Simulation summary

According to HSE06, PtSr (space group Fm-3m, no. 225) has a calculated least direct gap of 0.41 eV and a calculated band gap with spin-orbit coupling of 0.25 eV.
At the HSE06 level, β-Al2TiO5 (space group Cmcm) shows a calculated least direct gap of 5.01 eV.
At the HSE06 level, TaTiAgO5 (space group P-1, no. 2) shows a calculated least direct gap of 4.05 eV, a calculated band gap with spin-orbit coupling of 3.62 eV, a density of 5.75 g/cm³ and an energy above competing phases of 12 meV/atom.
According to HSE06, half-Heusler PtScSb (space group F-43m, no. 216) has a calculated least direct gap of 1.30 eV and a calculated band gap with spin-orbit coupling of 0.78 eV.
According to HSE06, Al2Mg3P4 (space group P-42m, no. 111) has a calculated least direct gap of 1.62 eV.
According to HSE06, AlInO3 (space group R3m, no. 160) has a calculated least direct gap of 4.18 eV and a calculated band gap with spin-orbit coupling of 3.93 eV.
According to HSE06, AlMnNaO4 (space group Pmmn, no. 59) has a calculated least direct gap of 4.36 eV.
At the HSE06 level, Zn4B6O12S (space group I-43m, no. 217) shows a calculated least direct gap of 6.54 eV.
According to HSE06, Er6IrI10 (space group P-1) (remark: 4f levels left out) has a calculated least direct gap of 0.54 eV.
At the HSE06 level, Sr3Ge4Se (space group I4/mcm) shows a calculated least direct gap of 0.94 eV and a calculated band gap with spin-orbit coupling of 0.94 eV.
At the HSE06 level, Ca3Sn2As2Se2 (space group P-3m1) shows a calculated least direct gap of 0.57 eV.
According to r2SCAN+U, Fe5Mn5Mg7Ge6O32 (space group P-1, no. 2) has a calculated least direct gap of 0.63 eV.
According to r²SCAN, Ba2CeO4 (space group Pbam) has a calculated least direct gap of 2.67 eV.
At the HSE06 level, NbXeF7 (space group P-1, no. 2) shows a calculated least direct gap of 5.03 eV.
At the HSE06 level, Ca2AlTaO6 (space group R-3) shows a calculated least direct gap of 5.89 eV and a calculated band gap with spin-orbit coupling of 5.70 eV.
At the r2SCANh level, KZn5V5O21S (space group P1, no. 1) shows a calculated least direct gap of 3.86 eV, a density of 3.95 g/cm³ and an energy above competing phases of 58 meV/atom.
According to HSE06, HfTa2Ir2CuInSn2 (space group Imm2) has a calculated least direct gap of 1.37 eV and a calculated band gap with spin-orbit coupling of 1.11 eV.
According to HSE06, L21 SnTiRu2 has a calculated least direct gap of 0.72 eV and a calculated band gap with spin-orbit coupling of 0.65 eV.
According to HSE06, AlGaSe2S (space group P-3m1, no. 164) has a calculated least direct gap of 2.29 eV.
At the r2SCAN+rVV10 level, rhombohedral CrCl3 (space group R-3, no. 148) shows a calculated least direct gap of 2.49 eV. In experiments on CrCl3 (R-3), the optical gap is 1.76 eV (single crystal, low-temperature absorbance).
According to HSE06, InPb2Te2Br (space group P21/m, no. 11) has a calculated least direct gap of 1.29 eV.
At the HSE06 level, BeMgGe2As4 (space group I-4, no. 82) shows a calculated least direct gap of 1.51 eV, a calculated band gap with spin-orbit coupling of 1.16 eV, a density of 4.48 g/cm³ and an energy above competing phases of 46 meV/atom.
According to r²SCAN, hexagonal BaAl2O4 (space group P63) has a calculated least direct gap of 4.81 eV. In the lab, it shows an optical gap of 6.5 eV (roughly, at 10 K, by ultraviolet excitation spectroscopy, on a powder).
According to HSE06, orthorhombic MnLaO3 has a calculated least direct gap of 2.99 eV and a density of 6.52 g/cm³. Experiment gives it a density of 6.84 g/cm³.
At the optB88-vdW level, orthorhombic Bi2Se3 shows a calculated least direct gap of 0.93 eV. Measurements on Bi2Se3 (quintuple-layer structure, R-3m) find a band gap of 0.3 eV (ARPES).
At the HSE06 level, Pr2Br5 (space group P21/m, no. 11) (remark: 4f levels left out) shows a calculated least direct gap of 1.06 eV and a calculated band gap with spin-orbit coupling of 0.91 eV.
At the HSE06 level, Ti3SrO7 (space group P21/m, no. 11) shows a calculated least direct gap of 4.42 eV and a calculated band gap with spin-orbit coupling of 4.07 eV.
According to HSE06, Ta2HfCdO8 (space group C2/c, no. 15) has a calculated least direct gap of 5.81 eV, a density of 8.77 g/cm³ and an energy above competing phases of -7 meV/atom.
At the HSE06 level, Mg2CdZn7Te2O16 (space group C2221) shows a calculated least direct gap of 2.92 eV, a calculated band gap with spin-orbit coupling of 2.92 eV, a density of 5.84 g/cm³ and an energy above competing phases of 38 meV/atom.
According to HSE06, IrCr3Cd2Se8 (space group P4332, no. 212) has a calculated least direct gap of 1.41 eV.
According to HSE06, CuAgBaGeS4 (space group I-4, no. 82) has a calculated least direct gap of 2.20 eV and a calculated band gap with spin-orbit coupling of 1.95 eV.
According to HSE06, Tl3YF6 (space group P21/c) has a calculated least direct gap of 5.19 eV.